AlScN$_{2}$ [P3m1]
functional: GGA-PBEsol
remark: without LO-TO splitting
highest zone-center phonon: 660 cm⁻¹

GaIn$_{2}$PSb$_{2}$ [I$\bar{4}$m2]
functional: GGA-PBE
formation energy: -0.1 eV per atom

K3AuO [Pm-3m], at 4.5 GPa
functional: GGA-PBEsol
volume: 24 Å³ per atom
experimental value: K3AuO (Pm-3m) at ambient pressure: volume = 28.78 Å³/atom (diffraction)

InAl$_{3}$P$_{4}$ [P$\bar{4}$3m]
functional: GGA-PBEsol
longitudinal speed of sound in a polycrystal: 6.674 km/s
transverse speed of sound in a polycrystal: 3.676 km/s
elastic Debye temperature: 438.6 K